Computed values

* hexagonal Mg$_6$Ni$_3$Zn [P6$_3$/mmc], without spin polarization: DFT (r2SCAN) volume per atom 16.6 A^3/atom
* tetragonal CaMnSi [P4/nmm]: DFT (r2SCAN) maximum local moment m$_{max}$ 3.75 μ_B, saturation magnetic polarisation J$_s$ 0.00 T, min(E$_{non}$-FM) − E$_{FM}$ -298 meV per magnetic atom; vs experimental value: ordered moment = 3.27 μB (powder, for Mn, neutron diffraction)
* Be2AlCl3F4 [Fmmm]: hybrid DFT (HSE06) computed smallest valence-to-conduction band separation at the same k-point 7.60 eV
* triclinic Tl$_2$Mn(H$_2$P$_2$O$_7$)$_2$·2H$_2$O [P-1]: r2SCAN+U computed band-gap energy 4.07 eV
* rhombohedral La$_2$Co$_{14}$Zn$_3$ [R3m]: DFT (r2SCAN) formation energy per atom -0.03 eV/atom
* tetragonal CoRuP [P4/nmm]: r2SCAN+rVV10 computed band-gap energy 0.00 eV
* orthorhombic NaSiH$_3$ [Pnma]: DFT (r2SCAN) total magnetic moment per atom 0.00 μ_B/atom
* hexagonal SrBeGe [P-6m2]: DFT (r2SCAN) B$_0$ 57 GPa
* L21 Pd$_2$ZrAl: DFT (PBE) volume per atom 16.9 A^3/atom
* tetragonal YPtGe [I4$_1$md]: DFT (r2SCAN) formation energy per atom -1.16 eV/atom
* monoclinic ZnS$_2$O$_7$ [P2$_1$], gap: HSE06, wavelength: 589, thickness: 500: r2SCAN with independent particles and HSE06's gap spread in the absorption edge across light polarizations 0.41 eV, absorption coefficient at 589 nm 0.00 per μm, theoretical maximum solar cell efficiency for a film 500 nm thick 0.0 %, ε$_∞$ (IPA) 2.54, Abbe number 75.2
* monoclinic SrCo$_3$(P$_2$O$_7$)$_2$ [P2$_1$/c]: r2SCAN+U volume per atom 11.6 A^3/atom; vs experimental value: volume = 11.52 Å³/atom (293 K, diffraction)
* La2NiO4 [I4/mmm], double counting: following, kelvin: 600: PBEsol+DMFT at 600 K, paramagnetic E$_g$ (DMFT, paramagnetic) 0.9 eV, maximum single-axis long-lived local moment of the paramagnetic phase from DMFT 1.8 μ_B, largest equal-time local moment ⟨m_z²⟩^(1/2) from dynamical mean-field theory (DMFT) 1.88 μ_B; vs experimental value: La2NiO4 (K2NiF4 type, I4/mmm): band gap = 4.0 eV
* monoclinic BiMnSe$_2$Br [C2/m]: r2SCAN+rVV10 computed band-gap energy 1.40 eV
* mixed-valence perovskite CsAuBr₃: HSEsol formation energy per atom -0.98 eV/atom
* AgSbS2 [Cc]: hybrid DFT (HSE06) computed band-gap energy 0.95 eV; vs experimental value: band gap = 1.72 eV (miargyrite, monoclinic, powder, diffuse reflectance spectroscopy)
* delafossite CuCoO$_2$ [R-3m]: DFT (PBE) shear modulus of elasticity 69 GPa, E 183 GPa
* cubic ZnRu$_2$O$_4$ [Fd-3m]: DFT (r2SCAN) crystal density 7.14 g/cm^3, energy relative to the most stable decomposition products 113 meV atom⁻¹, energy of cohesion 4.75 eV/atom, Fermi-level density of states 0.27 per eV per atom
* ScPt2Sn [Fm-3m]: DFT (PBE) volume per atom 18.1 A^3/atom; vs experimental value: volume = 17.28 Å³/atom (diffraction)
* monoclinic LuB$_3$O$_6$ [Cc]: DFT (PBE) crystal density 5.52 g/cm^3, energy of cohesion 6.78 eV/atom
* Mn2TiVO6 [Pc]: DFT (r2SCAN) volume per atom 10.0 A^3/atom
* tetragonal VCr$_4$ [I4/mmm]: DFT (PBE) total magnetic moment per atom 0.00 μ_B/atom
* cubic K$_2$B$_{12}$H$_{12}$ [Fm-3]: DFT (r2SCAN) formation energy per atom -0.41 eV/atom
* Li3SbO4 [C2/c]: the RPA on the volume (on PBEsol's orbitals) volume in the random-phase approximation 9.55 A^3/atom; vs experimental value: Li3SbO4 (P2/c): volume = 9.49 Å³/atom (293 K, diffraction)
* orthorhombic NaAuF$_4$ [Pcca]: DFT (r2SCAN) crystal density 5.73 g/cm^3, energy of cohesion 3.18 eV/atom; vs experimental value: NaAuF4 (KBrF4 type, I4/mcm): density = 5.88 g/cm³ (powder, X-ray density)
* tetragonal CrF$_4$ [I4$_1$]: r2SCAN+U volume per atom 14.0 A^3/atom; vs experimental value: CrF4 (C2/c): volume = 12.42 Å³/atom (diffraction)
* orthorhombic NaVN$_2$ [Pna2$_1$]: DFT (PBE) formation energy per atom -0.73 eV/atom
* CsRb2Rh [Fm-3m]: r2SCAN with spin-orbit coupling spin splitting at the top of the valence band with the r2SCAN meta-GGA 0.000 meV, Rashba spin-orbit coupling strength at the top of the valence band in r2SCAN 0.00 eV Å, r²SCAN spin-splitting energy ΔE at the CBM 0.000 meV, r2SCAN Rashba coefficient α$_R$ at the CBM 0.00 eV Å, valley splitting Δ$_v$ of the valence band edge at the r²SCAN level 0.000 meV
* monoclinic Co$_2$SnO$_5$(OH) [Cm]: DFT (PBE) maximum local moment m$_{max}$ 0.37 μ_B, saturation magnetic polarisation J$_s$ 0.11 T, absolute value of the spin polarization at E$_F$ 100 %, min(E$_{non}$-FM) − E$_{FM}$ 1 meV per magnetic atom
* orthorhombic SmScF$_6$ [Imma]: DFT (PBE) volume per atom 24.4 A^3/atom
* orthorhombic ThIr [Pnma]: DFT (r2SCAN) formation energy per atom -1.06 eV/atom
* triclinic Ag$_3$Ti$_2$F$_{14}$ [P-1]: r2SCAN+U formation energy per atom -2.49 eV/atom